Calculated properties

PBEsol run on TiPdSi (F-43m) finished: lattice parameter a = 5.811 Å, calculated density = 6.173 g/cm^3, avg. NN distance rNN = 2.516 Å, min. internuclear distance = 2.516 Å
r²SCAN run on antifluorite Rb2Te, point defect S(Te), 1/8 substitution finished: lattice parameter a = 8.461 Å, average distance from the dopant site to its 8 nearest neighbors = 3.501 Å, ΔV/V (per-atom volumes) = -3.254 %
PBE run on NiPd (P-3m1, no. 164) finished: lattice parameter a = 2.693 Å, c = 8.521 Å, calculated density = 10.24 g/cm^3, avg. NN distance rNN = 2.536 Å, min. internuclear distance = 2.434 Å
PBE run on ScIn2GaO6 (P-6m2, no. 187) finished: lattice parameter a = 3.428 Å, c = 12.42 Å, calculated density = 5.787 g/cm^3, avg. NN distance rNN = 2.059 Å, min. internuclear distance = 1.972 Å
PBE run on TaSi2, (001) thin film, around 9 Å in thickness finished: lattice parameter a = 4.801 Å, b-axis lattice constant = 4.897 Å, avg. NN distance rNN = 2.589 Å, geometric thickness (center to center of the outermost atoms) = 6.781 Å
PBE+D3(BJ) run on CuSnO2 (P4mm, no. 99) finished: lattice parameter a = 3.845 Å, c = 4.148 Å, calculated density = 5.802 g/cm^3, avg. NN distance rNN = 2.031 Å, average layer-to-layer distance = 4.149 Å
PBEsol run on ordered Ta0.5Nb0.5N (Imm2, no. 44) finished: lattice parameter a = 2.885 Å, b-axis lattice constant = 2.887 Å, c = 10.22 Å
PBEsol run on vacancy-ordered double perovskite Cs2PtI6 finished: lattice parameter a = 11.29 Å, calculated density = 5.641 g/cm^3, avg. NN distance rNN = 2.976 Å, mean separation ⟨d⟩ between cesium and its 12 closest neighbors = 3.994 Å; vs measured: a = 11.361 Å (diffraction)
PBE run on ordered Ge0.5Si2.5N4 (I-4, no. 82) finished: lattice parameter a = 6.536 Å, c = 6.584 Å
PBEsol run on ε-Fe finished: lattice parameter a = 2.429 Å, c = 3.840 Å, calculated density = 9.450 g/cm^3, avg. NN distance rNN = 2.378 Å, min. internuclear distance = 2.378 Å; vs measured: Fe (cubic): density 7.86 g/cm³ (293 K)
LDA run on ordered Mg0.5Zn0.5O (P3m1, no. 156), point defect N(O) (site 7 of 8), 4.17% N doping finished: lattice parameter a = 3.229 Å, c = 20.32 Å, average distance from the dopant site to its 4 nearest neighbors = 1.941 Å, ΔV/V (per-atom volumes) = 0.061 %
PBE+D3(BJ) run on Sn2S2SeTe (P3m1, no. 156) finished: lattice parameter a = 3.794 Å, c = 12.14 Å